Computed values

## TiRu2Si (Fm-3m), +0.5% uniaxial strain along [110]
HSE06 results
calculated electronic band gap: 0.7 eV
experimental value: unstrained TiRu2Si (Fm-3m): band gap = 0.24 eV (polycrystal)

## TaPt3Se8 (C2/m), +1.6% uniaxial strain along [001], other dimensions held
rMS-RPBEl results
DOS within ~0.4 eV of E_F: 0.275 states/eV per atom

## Pb2FeBiO6 (Fm-3m)
HSE06 results
remark: doubtful: it includes the strain energy of another functional's geometry
ΔH_f: -1.0 eV atom⁻¹

## HfO6ScTa (P-31c), -0.75% biaxial strain in the (0001) plane
SCAN results
calculated min. direct gap: 4.266 eV

## Bi2CoHf3Zr3 (P-62m)
SevenNet-l3i5 (machine-learned potential) results
ΔH_f: -0.4 eV atom⁻¹

## KNa2VO4 (I-42m)
HSE06 results
lattice parameter along the a axis: 5.728 angstrom
unit cell dimension c: 7.462 angstrom
density ρ: 2.713 g/cm3
average nearest-neighbor distance: 1.995 angstrom

## AgH6IrLi2 (P-3m1)
DSH results
calculated electronic band gap: 4.2 eV

## Ca6HfS8 (Fm-3m)
MACE-MPA-0 (machine-learned potential) results
B_0: 51 GPa

## Ca2MgTe3 (Immm)
r2SCAN results
B_0: 43 GPa

## ScNi2 (Fd-3m)
PBEsol results
atomic volume: 13 A^3/atom
experimental value: volume = 13.84 Å³/atom (diffraction)

## CoSi2Zr2 (C2/m), +1.5% uniaxial strain along [001], other dimensions held
r2SCAN results
DOS within ~0.2 eV of E_F: 0.677 states/eV per atom
E_strain: 3.208 meV/atom
uniaxial stress (+ tensile, − compressive): 4.320 GPa

## C24H12 (P21/c), at 6 GPa
LDA results
calculated min. direct gap: 2.269 eV
experimental value: C24H12 (P21/c): optical gap = 2.8 eV (film, 100 nm, electron energy-loss spectroscopy)

## AgAlLa4Zn2 (C2/m), C2/m order
PET-OMAD-S (machine-learned potential) results
remark: doubtful: it relaxed to a cell whose proportions differ from the given one's by over 8%
ΔH_f: -0.4 eV atom⁻¹

## CaCu3Si2 (C2/m)
vdW-DF-cx results
calculated electronic band gap: 0.0 eV

## L21 Au2InMn
HSE06 results
magnetic moment: 1.1 μB per atom

## AlMg2Zn (P63/mmc)
r2SCAN results
lattice parameter along the a axis: 4.451 angstrom
unit cell dimension c: 8.813 angstrom
density ρ: 3.097 g/cm3
average nearest-neighbor distance: 2.746 angstrom
closest interatomic contact involving zinc: 2.570 angstrom

## Co3Ni5 (P4/mmm)
PBEsol results
remark: doubtful
magnetocrystalline anisotropy per atom (positive favours an easy axis over an easy plane): 0.040 meV/atom
magneto-crystalline anisotropy energy (MAE) per volume (positive values favour an easy axis): 0.618 MJ/m³

## F7GaRbSc (Immm)
SCAN results
calculated electronic band gap: 6.2 eV

## InBi (P4/mmm), at 4 GPa
BLYP results
DOS within ~0.2 eV of E_F: 0.557 states/eV per atom

## MgSe4Zn3 (Cm), Cm order with 46% unlike pairs
HSEsol results
remark: doubtful: it includes the strain energy of another functional's geometry
relative energy taking the Cm atomic ordering with 42% unlike-species pairs as zero: -1.653 meV/atom

## Hg2SbZr (I-4m2), -1.6% biaxial strain in the (001) plane
HSE06 results
calculated electronic band gap: 0.0 eV

## AgGa2PSe2 (I-4m2), -0.5% biaxial strain in the (001) plane
HSEsol results
calculated electronic band gap: 1.2 eV

## AsOSiV (Pmma), on the lattice of CrAsSiO
r2SCAN results
DOS within ~0.2 eV of E_F: 0.349 states/eV per atom
degree of spin polarisation around E_F: -20.39 %
largest atomic spin magnetic moment: 1.687 Bohr magnetons

## Li4Si2Sr3 (C2/m)
PBEsol results
DOS within ~0.2 eV of E_F: 0.364 states/eV per atom

## As2Ga2In5Sb5 (R3m), at 1 GPa
r2SCAN results
lattice parameter along the a axis: 4.433 angstrom
unit cell dimension c: 76.17 angstrom
density ρ: 5.657 g/cm3
average nearest-neighbor distance: 2.661 angstrom
minimum first-shell coordination distance d_min of Sb: 2.638 angstrom
longest Sb–neighbour distance in the first coordination sphere: 2.827 angstrom

## B1 FRb, +1% uniaxial strain along [110]
PBEsol results
remark: without LO-TO splitting
top zone-centre optical mode: 149 cm⁻¹
experimental value: unstrained FRb (Fm-3m): highest zone-centre phonon = 156 cm⁻¹ (far-infrared reflection)

## Al2AsCa4Ge2P (Pm)
PBEsol results
reflectance (589 nm): 43.08 %
RI at 589 nm: 4.254
RI at 193 nm: 0.997
extinction coefficient at 193 nm: 1.929

## SbSiSe (P4/nmm)
LDA results
remark: doubtful: it includes the strain energy of another functional's geometry
ΔH_f: 0.2 eV atom⁻¹

## C3MoTaTi (C2/m)
HSE06 results
remark: doubtful: it includes the strain energy of another functional's geometry
energy difference ΔE with respect to the Imm2 ordered configuration: 3.567 meV/atom

## CdPb2S5Sn2 (R-3m)
SCAN results
remark: doubtful: it includes the strain energy of another functional's geometry
ΔH_f: -0.5 eV atom⁻¹

## VAsO5 (P4/nmm), on the lattice of VPO5
r²SCAN+D3(BJ) results
orientationally averaged effective hole mass (harmonic average): 1.607 mₑ
median energy of optical transitions: 6.662 eV

## Mo3Co2Cu3 (R32), on the lattice of Mo3Ir2Cu3
vdW-DF2 results
magnetic moment: 0.2 μB per atom